DFT results

## TaMnCoRh [I-4m2]
PET-OMat-S (machine-learned potential) results
remark: doubtful: it relaxed to a cell whose proportions differ from the given one's by over 8%
formation energy from the elements: -0.24 eV atom⁻¹

## Ta₂Mo₄C₃ [C2/m]
MACE-MPA-0 (machine-learned potential) results
mean atomic volume: 12.9 Å3/atom

## Cs₃RbS₂ [P4̄m2]
DFT-HSE06 results
theoretical band gap Eg: 2.77 eV

## ScAgSi [P-62m]
rev-vdW-DF2 results
theoretical band gap Eg: 0.00 eV

## VAl8 [I4/mmm]
PBEsol+SOC results
magnetic moment per atom: 0.10 μ_B/atom

## MnCo₂In [Fm3̄m]
DFT-HSE06 results
magnetic moment per atom: 1.94 μ_B/atom

## CoRh [P-3m1]
DFT (LDA) results
magnetic moment per atom: 0.87 μ_B/atom

## PdS6Br2 [P-1]
r2SCAN+rVV10 results
bulk modulus: 22 GPa

## C₃H₃BrN₂O₃ [P2₁/m], +1% biaxial strain in the (100) plane
rVV10 results
conduction-band effective mass: 4.00 m0

## Mg₃Zn₅S₆Te₂ [P3m1]
DFT-r2SCAN results
conduction-band effective mass: 0.24 m0

## Sr₆ZnAl [Pmmm]
DFT-PBEsol results
theoretical band gap Eg: 0.00 eV

## CdCu₃S₃Se [Pmm2]
PET-OMAD-S (machine-learned potential) results
lowest optical phonon frequency at Γ (imaginary shown as negative): 53.23 cm-1

## CaTi₂O₄ [Cmcm], +1% biaxial strain in the (001) plane
DFT-r2SCAN results
mean atomic volume: 10.9 Å3/atom
observed: unstrained CaTi2O4 (Cmcm): volume = 10.87 Å³/atom (diffraction)

## CuCl2, sheet, +1.2% uniaxial strain in its plane, at right angles to a shortest lattice vector
DFT-r2SCAN results
magnetic moment per atom: 0.33 μ_B/atom

## TaVGe [Imma], -2.4% uniaxial strain along [100]
DFT-r2SCAN results
lattice parameter along the a axis: 4.824 angstrom
b-axis length: 5.210 angstrom
cell length c: 7.081 angstrom
ρ: 11.37 g cm⁻³
avg. NN distance rNN: 2.600 angstrom
smallest first-neighbour distance of germanium: 2.507 angstrom

## VFe₃ [I4/mmm]
DFT (LDA) results
remark: doubtful
theoretical band gap Eg: 0.00 eV

## Zr₄FePdP₂ [Pm]
PET-OMat-S (machine-learned potential) results
formation energy from the elements: -0.91 eV atom⁻¹

## CuFeF₄ [Pbcn]
PBE+U results
lattice parameter along the a axis: 4.640 angstrom
b-axis length: 12.79 angstrom
cell length c: 4.965 angstrom

## CBTS [I222], at 2 GPa
GLLB-SC results
theoretical band gap Eg: 2.23 eV
observed: BaCu2SnS4 (P31) at ambient pressure: band gap = 2.05 eV

## ScLiIn₂ [P4/mmm]
DFT-PBEsol results
mean atomic volume: 20.3 Å3/atom

## Pt7Ni2 [P-31m], spins ferromagnetic
DFT-r2SCAN results
N(E) within ~0.4 eV of EF: 0.925 states/eV per atom
spin polarization near EF: -31.11 %
largest atomic spin magnetic moment: 1.170 μB

## hcp nickel, +3% uniaxial strain along [0001]
PET-OMat-S (machine-learned potential) results
strain energy per atom: 8.658 meV per atom
σ_uniaxial (tensile > 0): 8.479 GPa

## Cr₃GaC₂ [P6₃/mmc], +0.5% uniaxial strain along [11-20]
DFT-PBEsol results
mean atomic volume: 10.1 Å3/atom

## palladium sulfide [P6₃/mmc], +2% biaxial strain in the (0001) plane, other dimensions held
DFT-r2SCAN results
lowest optical phonon frequency at Γ (imaginary shown as negative): 71.52 cm-1

## CaCu₂O₃ [Pmmn], -1% biaxial strain in the (001) plane
MACE-MPA-0 (machine-learned potential) results
strain energy per atom: 1.358 meV per atom
mean in-plane stress (negative in compression): -1.694 GPa

## EuPt [Cmcm]
PBEsol+SOC results
remark: doubtful: the average over energy may be far from the value at the Fermi level itself, and can even change the other way
N(E) within ~0.2 eV of EF: 3.345 states/eV per atom

## CsRbNaYCl6 [F-43m], -0.8% biaxial strain in the (001) plane
DFT (LDA) results
strain energy per atom: 0.900 meV per atom
mean in-plane stress (negative in compression): -0.681 GPa

## SnZnO₂ [P4mm]
r2SCAN+rVV10 results
mean atomic volume: 16.5 Å3/atom

## Mg₂Hg₃Zn₂Te₇ [R3m], -1.5% biaxial strain in the (10-10) plane
DFT-r2SCAN results
mean atomic volume: 32.5 Å3/atom

## AgNi3Sn3 [Cm]
HISS results
N(E) within ~0.2 eV of EF: 0.298 states/eV per atom

## chlorogermane [Cmc2₁], at 1 GPa
MACE-MPA-0+D3(BJ) (machine-learned potential) results
mean atomic volume: 15.7 Å3/atom

## MnFe2In [P4/mmm]
DFT-PBEsol results
bulk modulus: 131 GPa